DFT results

Compound & Symmetry & Case & Functional & Remark & Magnetization M [μ_B/atom] & experiment \\
\hline
CrFe3Te4 & P-43m & -2% biaxial strain in the (001) plane & r2SCAN & - & 1.4 & - \\
tetragonal CrRh$_{4}$CuAl$_{2}$ & P4/mmm & - & LDA & - & 0.3 & - \\
rhombohedral RbErS$_{2}$ & R$\bar{3}$m & +2% uniaxial strain along [1-100] & r²SCAN0 & - & 0.8 & - \\
1T-vanadium(IV) selenide & - & - & PBEsol & - & 0.2 & - \\
cubic ScMnPd$_{4}$ & F$\bar{4}$3m & - & r2SCAN & - & 0.8 & - \\
tetragonal MnFeZn$_{2}$ & I4/mmm & at 3 GPa & LDA & - & 1.2 & - \\
LaV2O6 & C2/m & - & vdW-DF2 & - & 0.1 & - \\
La2Fe17 & R-3m & +2% biaxial strain in the (0001) plane, other dimensions held & r2SCAN & - & 2.2 & - \\
tetragonal Zr$_{2}$CoAu$_{3}$ & P4mm & on the lattice of Zr2PdAu3 & r2SCAN & - & 0.1 & - \\
rhombohedral Zr$_{2}$Ti$_{3}$Cr & R$\bar{3}$m & - & r2SCAN & - & 0.2 & - \\
cubic Pb$_{2}$CrWO$_{6}$ & Fm$\bar{3}$m & - & PBEsol & - & 0.2 & - \\
SrCuTeO6 & P-31m & - & r2SCAN & - & 0.1 & - \\
orthorhombic Fe$_{2}$NiB & Pnma & +1.5% shear strain between [001] and [100] & LDA & - & 1.1 & - \\
tetragonal CrPt$_{6}$P & P4/mmm & - & r2SCAN & - & 0.6 & - \\
MnNi7 & Im-3m & - & PBEsol & - & 0.9 & - \\
tetragonal Ni$_{6}$AgAu & P4/mmm & spins ferromagnetic & HSE06 & doubtful: the cell isn't fully relaxed & 0.7 & - \\
TiVCu & Cmmm & on the lattice of HfTiCu & optB88-vdW & - & 0.3 & - \\
hexagonal CsEuTe$_{2}$ & P6$_{3}$/mmc & +1.2% uniaxial strain along [0001] & PBEsol & - & 1.5 & - \\
inverse Heusler Mn$_{2}$CoGe & F$\bar{4}$3m & -2.25% biaxial strain in the (001) plane & LDA & - & 0.7 & unstrained Mn2CoGe (F-43m): saturation moment per atom 0.7475 μB (polycrystal, 5 K, SQUID) \\
Fe9Co2Pt & P4/mmm & - & r2SCAN & - & 2.4 & - \\
orthorhombic Li$_{2}$FeAlO$_{4}$ & Pmn2$_{1}$ & - & rSCAN & - & 0.6 & - \\
tetragonal Ba$_{2}$WCuO$_{6}$ & I4/mmm & - & WC & doubtful: the run may have ended in a false, metastable or unconverged electronic or spin state & 0.0 & - \\
monoclinic manganese(II) diarsenate & C2/m & spins ferromagnetic & r2SCAN & - & 0.9 & - \\
orthorhombic Fe$_{3}$Pd$_{5}$ & Cmmm & spins ferromagnetic & PBEsol+SOC & - & 1.4 & - \\
orthorhombic Fe$_{5}$Ga$_{3}$ & Cmmm & - & rMS-RPBEl & - & 1.3 & - \\
monoclinic HfVS$_{3}$Se & Pm & - & rVV10 & - & 0.2 & - \\
chromium(III) oxide chloride & - & free-standing 2D crystal, +0.5% uniaxial strain in its plane, at right angles to a shortest lattice vector & r2SCAN & - & 1.0 & - \\
Fe2PtPdNi4 & P4/mmm & - & HSE03 & - & 1.4 & - \\
tetragonal MnAu$_{9}$Cu$_{2}$ & P4/mmm & at 15 GPa & r2SCAN & - & 0.4 & - \\
Fe6Ga2Al & C2/m & - & r2SCAN & - & 1.7 & - \\
tetragonal MnFe$_{4}$Al$_{3}$ & P4/mmm & +2% uniaxial strain along [001], other dimensions held & HISS & doubtful: the cell isn't fully relaxed & 1.7 & - \\
FePt5 & Cmmm & spins alternating (010) planes & PBEsol & - & 0.0 & - \\